First-principles data

Fe2SSe (space group P4mm), sheet, 1 layer
functional: LDA
remark: doubtful
density of states within about 0.2 eV of the Fermi level: 0.607 states/eV per atom

Ni2P (space group P-62m)
functional: MACE-MPA-0 (machine-learned potential)
volume: 11.1 Å³/atom
measured: volume 11.17 Å³/atom (diffraction)